DFT results

compound; symmetry; system; measured; theory; remark; result
Mo3Rh2Ni; P-6m2; -; -; SevenNet-0 (machine-learned potential); without LO-TO splitting; highest phonon wavenumber at q = 0 (without LO–TO splitting) 251 cm-1
MgZnSi₂Sb₃P; P1, no. 1; -; -; GGA-PBEsol; -; "vL (polycrystal) 4.635 km/s; S-wave velocity of the polycrystalline material 2.506 km/s; Debye temperature (elastic) 281.3 K"
HfWSSe3; P3m1; -; -; SCAN; -; density of states within about 0.2 eV of the Fermi energy 0.211 states/eV per atom
indium gallium aluminum arsenide In₂GaAlAs₄; Pmm2, no. 25; -; -; LDA; -; V/N 24.8 Å^3/atom
Ba4CaSe5; I4/mmm; -; -; GGA-PBEsol; -; "lowest zone-center optical phonon frequency (negative if imaginary) 33.16 cm-1; average ε∞ 5.583; n_avg (long-wavelength limit, mean over directions) 2.363; birefringence Δn (ne − no) 0.004"
calcium cadmium mercury fluoride CaCdHgF₆; Imm2, no. 44; with the lattice vectors of SrCaHgF₆; -; TM; -; theoretical lowest direct bandgap 2.539 eV
calcium copper selenide CaCu₂Se₂; P-3m1, no. 164; -; -; SevenNet-0 (machine-learned potential); -; "C44 5.70 GPa; polycrystalline Poisson's ratio ν (Hill average) 0.400; vL (polycrystal) 3.787 km/s; S-wave velocity of the polycrystalline material 1.548 km/s; Debye temperature (elastic) 192.3 K"
indium aluminum nitride InAl₄N₅; R-3m, no. 166; -; Al0.8In0.2N (alloy, P63mc): band gap 4.24 eV (film, along c, 300 K, spectroscopic ellipsometry); GGA-PBEsol; -; theoretical lowest direct bandgap 3.229 eV
Ge₃Si; P3m1, no. 156; -; -; optB88-vdW; -; formation enthalpy 0.04 eV per atom
Gd₂Mn₂Si₅Ge; Amm2, no. 38; -; -; PET-OMat-S (machine-learned potential); -; lowest zone-center optical phonon frequency (negative if imaginary) 87.74 cm-1
Mg3Y6Cu2Ni; Cmmm; -1% biaxial strain in the (010) plane; -; r2SCAN+rVV10; -; V/N 23.6 Å^3/atom
Sc-Nb-Ru compound ScNbRu₄; F-43m, no. 216; -; -; PET-OMat-S (machine-learned potential); -; B0 220 GPa
Zn₃Se₂Te; I-4m2, no. 119; -; -; vdW-DF-C09; without LO-TO splitting; highest phonon wavenumber at q = 0 (without LO–TO splitting) 222 cm-1
Fr2MoAgCl6; Fm-3m; -; -; GGA-PBEsol; -; B0 34 GPa
In₂Al₄N₃As₃; P3m1, no. 156; -; -; HSE; -; formation enthalpy -0.31 eV per atom
2H-MoTe₂; P6₃/mmc, no. 194; -; -; rVV10; -; lowest zone-center optical phonon frequency (negative if imaginary) 22.93 cm-1